Calculated properties

- rhombohedral GeO₄Zn₂ (#148): SCAN cell parameter a 14.243 Å, c-axis lattice parameter 9.509 Å; vs measured: a = 14.22, c = 9.48 Å
- orthorhombic FeNdO₃ (#62): r2SCAN+rVV10 cell parameter a 5.591 Å, cell length b 7.742 Å, c-axis lattice parameter 5.433 Å; vs measured: a = 3.87 Å (perovskite, cubic or pseudocubic cell, on the paper's own axes)
- CHf₂In MAX phase: DFT (r2SCAN) cell parameter a 3.314 Å, c-axis lattice parameter 14.784 Å; vs measured: a = 3.31 Å (powder, X-ray diffraction)
- spinel CdS₄Tm₂: revPBE cell parameter a 11.271 Å; vs measured: a = 11.085 Å (experimental value from ICSD)
- monoclinic Bi₃FeMo₂O₁₂ (#15): r2SCAN+D3 (remark: D3 may have made this false) cell parameter a 16.868 Å, cell length b 11.584 Å, c-axis lattice parameter 5.260 Å, angle β between lattice vectors a and c 107.50 °
- epsilon-Cu₃Sn (#63): revPBE+D3 cell parameter a 5.401 Å, cell length b 46.971 Å, c-axis lattice parameter 4.251 Å; vs measured: a = 5.52, b = 47.79, c = 4.333 Å (293 K, diffraction, on the paper's own axes)
- BaTm2CuO5 (Pnma): DFT (LDA) cell parameter a 11.816 Å, cell length b 5.501 Å, c-axis lattice parameter 6.911 Å; vs measured: a = 12.095, b = 5.6, c = 7.06 Å (diffraction, on the paper's own axes)
- portlandite (CaH₂O₂): revPBE cell parameter a 3.676 Å, c-axis lattice parameter 5.498 Å; vs measured: a = 3.586, c = 4.88 Å (Cd(OH)2 type, 133 K, neutron diffraction)
- orthorhombic Co₂O₄Si (#62): r2SCAN+D4 cell parameter a 10.192 Å, cell length b 5.960 Å, c-axis lattice parameter 4.778 Å; vs measured: a = 10.328, b = 6.019, c = 4.782 Å (diffraction, on the paper's own axes)
- Cr5B3 (I4/mcm): PBE0 cell parameter a 5.429 Å, c-axis lattice parameter 10.078 Å; vs measured: a = 5.37, c = 10.188 Å (diffraction)
- CoPS3 (C2/m): optB88-vdW cell parameter a 5.803 Å, cell length b 10.038 Å, c-axis lattice parameter 6.445 Å, angle β between lattice vectors a and c 107.70 °; vs measured: a = 5.895, b = 10.19 Å (monoclinic layered, single crystal, 160 K, single-crystal neutron diffraction, on the paper's own axes)
- Ba2InSbSe5 (Cmc21): RPBE cell parameter a 4.389 Å, cell length b 19.674 Å, c-axis lattice parameter 13.578 Å; vs measured: a = 4.305, b = 18.968, c = 13.034 Å (153 K, X-ray diffraction, on the paper's own axes)
- body-centered cubic Ba: optB88-vdW cell parameter a 4.903 Å; vs measured: a = 5.019 Å (cubic)
- beta-CdO₃Te: revTPSS cell parameter a 7.396 Å, cell length b 14.563 Å, c-axis lattice parameter 11.077 Å; vs measured: a = 7.458, b = 14.522, c = 11.046 Å (293 K, diffraction, on the paper's own axes)
- K2Zn(CN)4 (Fd-3m): MS2 cell parameter a 12.546 Å; vs measured: a = 12.54 Å (spinel)
- B2 IrLu: DFT (r2SCAN) cell parameter a 3.341 Å; vs measured: a = 3.332 Å (CsCl type)
- chalcopyrite CuAlS2 (I-42d): r2SCAN+D3 cell parameter a 5.267 Å, c-axis lattice parameter 10.426 Å; vs measured: a = 5.323 Å
- Y2Mo4O15 (P21/c): BLYP cell parameter a 7.213 Å, cell length b 9.735 Å, c-axis lattice parameter 10.846 Å, angle β between lattice vectors a and c 104.30 °; vs measured: a = 6.811, b = 9.583, c = 10.512 Å (monoclinic, single crystal, 293 K, single-crystal X-ray diffraction, on the paper's own axes)
- Ba4Ge3S9Cl2 (P63): B3LYP cell parameter a 10.159 Å, c-axis lattice parameter 12.355 Å; vs measured: a = 9.82, c = 12.054 Å (hexagonal)
- rock-salt CaS: BLYP cell parameter a 5.784 Å; vs measured: a = 5.69 Å (cubic)
- trigonal Ni₃₁Si₁₂ (#150): vdW-DF2 cell parameter a 6.823 Å, c-axis lattice parameter 12.646 Å; vs measured: a = 6.671, c = 12.288 Å (hexagonal, X-ray diffraction)
- A15 Mo3Al (Pm-3n): DFT (PBE) cell parameter a 4.969 Å; vs measured: a = 4.95 Å (A15)
- tetragonal AlCuTe₂ (#122): r2SCAN+D3 cell parameter a 6.006 Å, c-axis lattice parameter 11.938 Å; vs measured: a = 5.976, c = 11.8 Å (chalcopyrite, 298 K)
- Sr2YbNbO6 (P21/c): RPBE cell parameter a 5.884 Å, cell length b 5.942 Å, c-axis lattice parameter 10.187 Å, angle β between lattice vectors a and c 125.05 °; vs measured: a = 5.79, b = 5.817 Å (295 K, neutron powder diffraction, on the paper's own axes)